Calculated properties

According to HSEsol, YSc$_2$N$_3$ (Immm) (ε = +1% along [100], all other strain components zero) has a theoretical band-gap energy of 0.85 eV. At the MS2 level, Ta2O5 (Cmmm) (+4.5% uniaxial strain along [001]) shows a theoretical band-gap energy of 2.08 eV. In the lab, unstrained Ta2O5 (phase not stated) shows a band gap of 4.2 eV (300 K). At the GW (G₀W₀@PBE) level, silver aluminum disulfide (P3m1) (+2% uniaxial deformation along [1-100]) shows a theoretical band-gap energy of 2.77 eV. In experiments on unstrained AgAlS2 (I-42d), the band gap is 3.13 eV (single crystal, room-temperature gap). According to PBEsol, α-cristobalite silicon dioxide (+2.25% [110]/[001] shear strain) has a theoretical band-gap energy of 5.55 eV. Measurements on unstrained SiO2 (quartz, P3121) find a band gap of 9.0 eV (approximate). At the PBE level, NaLiNi2O4 (C2/m) (-2% biaxial strain in the (001) plane) (remark: doubtful: the gap is so narrow that the bands may be crossed or inverted) shows a theoretical band-gap energy of 0.03 eV. According to PBE, ordered Y$_5$Ge$_{1.5}$Si$_{1.5}$ (P-62m) (-1.5% uniaxial deformation along [0001]) has a theoretical band-gap energy of 0.00 eV. According to r²SCAN, zirconium(IV) chloride (P2/c) (ε = -4.5% along [010], all other strain components zero) has a theoretical band-gap energy of 3.88 eV. At the HSEsol level, ordered CdSe$_{0.5}$Te$_{0.5}$ (R3m) (biaxially strained by -1.2% in the (0001) plane) shows a theoretical band-gap energy of 0.83 eV.